First-principles data

## ordered BaTe0.75Se0.25 (Pm-3m)
DFT (PBEsol) results
volume per atom: 40.4 A^3/atom

## Li3V3S5Se (Cm), (001) plane strained biaxially by -0.75%
PET-OMAD-S (machine-learned potential) results
volume per atom: 14.4 A^3/atom

## La2ScO2 (I4/mmm)
DFT (PBEsol) results
remark: doubtful: a missing or small moment may come from starting with too little spin, or none
volume per atom: 25.9 A^3/atom

## BiNbO4 (P-1)
r2SCAN meta-GGA results
volume per atom: 13.7 A^3/atom
measured: volume = 13.55 Å³/atom (diffraction)

## beta-BiI, (100) plane strained biaxially by +3.6%
r2SCAN+D3(BJ) results
volume per atom: 42.5 A^3/atom
measured: unstrained BiI (C2/m): volume = 39.78 Å³/atom (diffraction)

## Mg2GeSiO6 (R3)
MACE-MPA-0 (machine-learned potential) results
volume per atom: 9.6 A^3/atom

## Fe3Zn (Fm-3m), at p = 5 GPa
DFT (PBEsol) results
volume per atom: 11.3 A^3/atom

## TiSi2GeO8 (P-1)
rigid-ion Morse (force field) results
volume per atom: 9.1 A^3/atom

## HfW2VN2 (P4mm), at p = 2 GPa
DFT-LDA results
volume per atom: 11.6 A^3/atom

## HfZrSiGe (Pm)
DFT (PBEsol) results
volume per atom: 17.5 A^3/atom

## ordered Ge0.5Si0.5O2 (P2_12_12), (100) plane strained biaxially by +1.2%
PET-OMAD-S (machine-learned potential) results
volume per atom: 8.6 A^3/atom

## Mg2AsTe2 (P6_3/mmc)
PBE+D3(BJ) results
volume per atom: 24.5 A^3/atom

## CoCuAl2 (Cmme), (001) plane strained biaxially by -1.5%
DFT (PBEsol) results
volume per atom: 11.9 A^3/atom

## BaSrZr2O6 (Cmmm)
DFT (PBEsol) results
volume per atom: 14.3 A^3/atom

## SnPbGe2 (R3m), +0.5% uniaxial strain along [0001]
RPBE results
volume per atom: 33.1 A^3/atom

## CoMnAs2 (Pmn2_1)
MACE-MPA-0 (machine-learned potential) results
volume per atom: 14.3 A^3/atom

## WPt3 (I4/mmm), (001) plane strained biaxially by -1.5%
EAM (force field) results
volume per atom: 15.8 A^3/atom

## antifluorite Mg2Sn
r2SCAN meta-GGA results
volume per atom: 25.7 A^3/atom
measured: volume = 25.73 Å³/atom (diffraction)

## Ni3Bi4 (C2/m), (001) plane strained biaxially by +2%
SevenNet-l3i5 (machine-learned potential) results
volume per atom: 21.5 A^3/atom

## MoSiC2 (P63mc), +1% uniaxial strain along [0001]
PET-OMat-S (machine-learned potential) results
volume per atom: 11.7 A^3/atom

## Ga3Al3N3As2P (P31m), -1.2% biaxial strain in the (0001) plane
DFT (PBEsol) results
volume per atom: 15.8 A^3/atom

## MgZnO2 (P4mm), -1.5% uniaxial strain along [001]
DFT (PBEsol) results
volume per atom: 9.5 A^3/atom

## 4H-SiC (P6_3mc), (10-10) plane strained biaxially by +0.5%
DFT (PBEsol) results
volume per atom: 10.4 A^3/atom
measured: unstrained SiC (R3m): volume = 10.35 Å³/atom (diffraction)

## Sc2TiSiO7 (Cm), (001) plane strained biaxially by -2.4%
rigid-ion Morse (force field) results
volume per atom: 12.2 A^3/atom